First-principles data

- Na3NbO4 (P1), no spin: r2SCAN meta-GGA volume per atom 12 Å³/atom; vs lab value: Na3NbO4 (C2/m): volume 12.16 Å³/atom (20 K, diffraction)
- La$_4$N$_5$Sc (C2/m, monoclinic): r2SCAN meta-GGA volume per atom 17 Å³/atom
- Cu$_2$GaPt (P4/mmm, tetragonal): r²SCAN+rVV10 volume per atom 13 Å³/atom
- As$_2$CdMgZn (P2$_1$/m, monoclinic): r2SCAN meta-GGA volume per atom 21 Å³/atom
- CsCuPo$_3$Th (P2$_1$/m, monoclinic): r²SCAN+rVV10 volume per atom 39 Å³/atom
- Mg9Zn3As4Te6 (P3m1): r²SCAN+rVV10 volume per atom 23 Å³/atom
- BaIrSi (Cmce): r2SCAN meta-GGA volume per atom 26 Å³/atom
- CsLaPd$_4$Si$_4$ (P4/mmm, tetragonal): r2SCAN meta-GGA volume per atom 22 Å³/atom
- K$_2$S$_3$SbSe$_2$V (Ama2, orthorhombic): r²SCAN+rVV10 volume per atom 29 Å³/atom
- NiSr$_2$ (P-3m1, trigonal): r²SCAN+rVV10 volume per atom 37 Å³/atom
- Ag$_2$AuF (R3m, rhombohedral): r2SCAN meta-GGA volume per atom 15 Å³/atom
- B$_5$InMo$_5$ (I-4m2, tetragonal): r2SCAN meta-GGA volume per atom 12 Å³/atom
- Ca$_5$(HAsO$_4$)$_2$(AsO$_4$)$_2$·4H$_2$O (C2/c, monoclinic): r2SCAN meta-GGA volume per atom 12 Å³/atom; vs lab value: volume 11.96 Å³/atom (diffraction)
- Cd$_6$STe$_5$ (Cm, monoclinic): r²SCAN+rVV10 volume per atom 33 Å³/atom
- Mg12As3N5 (Ia-3d): r²SCAN+rVV10 volume per atom 16 Å³/atom
- HfMg$_2$Se$_8$Sn$_2$ (C2/m, monoclinic): r²SCAN+rVV10 volume per atom 25 Å³/atom
- lanthanum rhodium oxide (LaRhO$_3$) (R-3c, rhombohedral), no spin: HSE06 hybrid DFT volume per atom 12 Å³/atom; vs lab value: LaRhO3 (Pnma): volume 12.43 Å³/atom (294 K, diffraction)
- BiAsO4 (C2/c): r2SCAN meta-GGA volume per atom 11 Å³/atom; vs lab value: BiAsO4 (P21/c): volume 13.35 Å³/atom (diffraction)
- BiO$_4$Y (P4/nbm, tetragonal): HSE06 hybrid DFT volume per atom 13 Å³/atom
- MgO$_5$Zn$_4$ (I-4m2, tetragonal): HSE06 hybrid DFT volume per atom 12 Å³/atom
- O$_{29}$Se$_4$U$_4$V$_2$ (P-1, triclinic): r²SCAN+D4 volume per atom 15 Å³/atom
- C$_2$N$_4$Na$_5$ (C2/m, monoclinic): r²SCAN+rVV10 volume per atom 14 Å³/atom
- C$_7$Sc$_4$W$_4$ (R3m, rhombohedral): r2SCAN meta-GGA volume per atom 12 Å³/atom
- manganese(II) hexafluoroarsenate (Mn(AsF$_6$)$_2$) (R-3, rhombohedral): r²SCAN+U+rVV10 volume per atom 12 Å³/atom